Simulation summary

K2SeBr6 [P4/mnc] was studied in HSE06, where its calculated minimum vertical gap between the valence and conduction bands equals 2.83 eV.
Within HSE06, RbAg3Cd(CN)6 [P312] is found to have a calculated minimum vertical gap between the valence and conduction bands of 3.77 eV.
Within r²SCAN+rVV10, TlSbS2 [P-1] is found to have a calculated minimum vertical gap between the valence and conduction bands of 1.39 eV.
Within HSE06, VOIBr6 [P-1] is found to have a calculated minimum vertical gap between the valence and conduction bands of 2.08 eV.
ZnAlSbTe [Pmc21] was studied in HSE06, where its calculated minimum vertical gap between the valence and conduction bands equals 2.09 eV.
Within HSE06, ordered Ba0.25Sr0.75O [Pm-3m] is found to have a calculated minimum vertical gap between the valence and conduction bands of 3.93 eV.
cesium rubidium yttrium bromide (CsRb2YBr6) [Pc] was studied in HSE06, where its calculated minimum vertical gap between the valence and conduction bands equals 5.86 eV.
BiSBr [Pnma] was studied in PBE, where its calculated minimum vertical gap between the valence and conduction bands equals 1.85 eV.
yttrium aluminum chromium oxide (Y3Al3Cr2O12) [Ia-3d] was studied in r²SCAN+U, where its calculated minimum vertical gap between the valence and conduction bands equals 3.56 eV.
Within HSE06, Li2BeSiS4 [I-4] is found to have a calculated minimum vertical gap between the valence and conduction bands of 4.23 eV and a D_calc of 2.10 g/cm3.
MnAlSb2O6 [P-1] was studied in r²SCAN+rVV10, where its calculated minimum vertical gap between the valence and conduction bands equals 0.84 eV.
Within r²SCANh, lithium cadmium sulfide (Li6CdS4) [P-42m] is found to have a calculated minimum vertical gap between the valence and conduction bands of 3.88 eV, a D_calc of 2.45 g/cm3 and an energy above the convex hull of competing phases of 47 meV/atom.
ordered PdI0.5Br0.5Cl [Pc] was studied in HSE06, where its calculated minimum vertical gap between the valence and conduction bands equals 1.75 eV.
Within HSE06, chalcopyrite CuGaS2 [I-42d] is found to have a calculated minimum vertical gap between the valence and conduction bands of 2.14 eV. As measured, it has a band gap of 2.43 eV (chalcopyrite).
Within HSE06, potassium palladium carbide (K2PdC2) [P-3m1] is found to have a calculated minimum vertical gap between the valence and conduction bands of 2.29 eV. In the lab, it shows a smallest direct gap of 2.55 eV (powder, diffuse reflectance).
Within HSE06, elpasolite Cs2LiLuCl6 is found to have a calculated minimum vertical gap between the valence and conduction bands of 6.72 eV.
Within HSEsol, Fr2KSbCl6 [Fm-3m] is found to have a calculated minimum vertical gap between the valence and conduction bands of 4.13 eV, a calculated SOC-corrected band gap of 3.99 eV, a D_calc of 3.92 g/cm3 and an energy above the convex hull of competing phases of 13 meV/atom.
Within HSE06, Zn3AsI3 [Pm] is found to have a calculated minimum vertical gap between the valence and conduction bands of 2.44 eV.
Hg2TaBr6 [P-1] was studied in HSE06, where its calculated minimum vertical gap between the valence and conduction bands equals 1.76 eV.
KGaSn2S6 [P1] was studied in HSE06, where its calculated minimum vertical gap between the valence and conduction bands equals 3.09 eV.
chromium niobium oxide (CrNbO4) [Cmmm] was studied in r²SCAN+U, where its calculated minimum vertical gap between the valence and conduction bands equals 0.98 eV. In the lab, CrNbO4 (alloy, P42/mnm) shows a band gap of 2.39 eV (UV-vis diffuse reflectance).
Within HSE06, AuAt2Cl [Cm] is found to have a calculated minimum vertical gap between the valence and conduction bands of 1.69 eV.
Within r2SCAN, Sr3MgNb2O9 [P-3c1] is found to have a calculated minimum vertical gap between the valence and conduction bands of 3.57 eV.
Within HSE06, PbCdO2F2 [Fdd2] is found to have a calculated minimum vertical gap between the valence and conduction bands of 1.15 eV.